Calculated properties

InScY2N4 [I-4m2, #119] | PBE0 | theoretical largest Eg near the Fermi energy: 2.532 eV | theoretical occupied-unoccupied gap: 2.532 eV
CrO3 [Ama2, #40] | optB88-vdW+U | theoretical largest Eg near the Fermi energy: 2.033 eV | theoretical occupied-unoccupied gap: 2.033 eV; vs lab value: optical gap = 2.0 eV (crystalline)
rutile SnO2 | PBE0@PBE | theoretical largest Eg near the Fermi energy: 3.557 eV | theoretical occupied-unoccupied gap: 3.557 eV; vs lab value: band gap = 3.59 eV (rutile)
In2Ba3O6 [I4/mmm, #139] | PBEsol | theoretical largest Eg near the Fermi energy: 0.954 eV | theoretical occupied-unoccupied gap: 0.954 eV; vs lab value: band gap = 2.8 eV (tetragonal, powder)
Sb2Te3 [R-3m, #166], neutral Sb vacancy, 35 atoms per supercell | HSE06 | theoretical largest Eg near the Fermi energy: 0.277 eV | cell spin magnetic moment: 1 μB | maximum atom-resolved spin moment: 0.070 μB; vs lab value: undoped Sb2Te3 (R-3m): band gap = 0.3 eV (300 K)
zinc-blende AlP, Hg on the Al site, on 1 of 27 sublattice sites | HSE06 | theoretical largest Eg near the Fermi energy: 1.698 eV | theoretical occupied-unoccupied gap: 0.113 eV | maximum atom-resolved spin moment: 0.076 μB; vs lab value: undoped AlP (sphalerite, F-43m): band gap = 2.5 eV (298 K)
B2SbAs [R3m] | r²SCAN | theoretical largest Eg near the Fermi energy: 0.804 eV | theoretical occupied-unoccupied gap: 0.804 eV
GaIn2N3 [P3m1, #156] | PBEsol0 | theoretical largest Eg near the Fermi energy: 1.564 eV | theoretical occupied-unoccupied gap: 1.564 eV
GeSnO4 [Pmn2_1, #31] | HSE06@PBE | theoretical largest Eg near the Fermi energy: 2.832 eV | theoretical occupied-unoccupied gap: 2.832 eV
Zn2CdMgO4 [P3m1, #156] | HSE06@PBE | theoretical largest Eg near the Fermi energy: 1.933 eV | theoretical occupied-unoccupied gap: 1.933 eV
RbCl [R-3m, #166], with +1% equibiaxial strain applied parallel to (111) | PBE0 | theoretical largest Eg near the Fermi energy: 6.832 eV | theoretical occupied-unoccupied gap: 6.832 eV; vs lab value: unstrained RbCl (rocksalt, Fm-3m): band gap = 8.2 eV (80 K, direct, Γ15(3/2)-Γ1 interband threshold, optical absorption)
AlGaN2 [P3m1, #156], neutral antisite Al on the Ga sublattice, 36 atoms per supercell | PBE0@PBE | theoretical largest Eg near the Fermi energy: 4.756 eV | theoretical occupied-unoccupied gap: 4.756 eV
CdZn2Te3 [P3m1], neutral Cd vacancy, 24-atom cell | PBE (remark: doubtful: the moment doesn't fit the electron count, so bands are partly filled on this k-mesh) | theoretical largest Eg near the Fermi energy: 0.838 eV | theoretical occupied-unoccupied gap: 0.000 eV
SiP, two-dimensional (2D) nanosheet | PBEsol+D3 | theoretical largest Eg near the Fermi energy: 1.709 eV | theoretical occupied-unoccupied gap: 1.709 eV
SiC [P3m1] | HSE06 | theoretical largest Eg near the Fermi energy: 2.724 eV | theoretical occupied-unoccupied gap: 2.724 eV; vs lab value: SiC (phase not stated): band gap = 2.3 eV (298 K, one of two polymorphs)
Sn2GeSiO8 [C2] | HSE06@PBE | theoretical largest Eg near the Fermi energy: 4.382 eV | theoretical occupied-unoccupied gap: 4.382 eV
Zn2MnMgCl8, two-dimensional (2D) nanosheet | PBE | theoretical largest Eg near the Fermi energy: 2.150 eV | theoretical occupied-unoccupied gap: 2.150 eV
CrWS2Se2 [P3m1, #156], N on the S site (next to 3 Cr), on 1 of 8 sublattice sites | LDA | theoretical largest Eg near the Fermi energy: 0.277 eV | theoretical occupied-unoccupied gap: 0.000 eV
AlIn2Sc3N6 [P3m1, #156] | PBE | theoretical largest Eg near the Fermi energy: 1.522 eV | theoretical occupied-unoccupied gap: 1.522 eV
Li2BrCl [Imma, #74], I on the Br site (site 1 of 2), on 1 of 8 sublattice sites | HSE06@PBE | theoretical largest Eg near the Fermi energy: 5.746 eV | theoretical occupied-unoccupied gap: 5.746 eV
Y2EuSe4 [I-42d, #122], Sr on the Y site, on 1 of 8 sublattice sites | PBE | theoretical largest Eg near the Fermi energy: 0.883 eV | theoretical occupied-unoccupied gap: 0.000 eV
tetragonal PbTiO3 [P4mm], Sc substituting for Ti, 25% Sc | PBE | theoretical largest Eg near the Fermi energy: 2.063 eV | theoretical occupied-unoccupied gap: 0.000 eV
GeSi5N8 [Pm], neutral Ge interstitial, 28-atom cell | r²SCAN | theoretical largest Eg near the Fermi energy: 3.041 eV | theoretical occupied-unoccupied gap: 0.382 eV
tetragonal HfO2, with +0.75% equibiaxial strain applied parallel to (001) | PBEsol | theoretical largest Eg near the Fermi energy: 4.444 eV | theoretical occupied-unoccupied gap: 4.444 eV; vs lab value: unstrained HfO2 (P21/c): band gap = 5.9 eV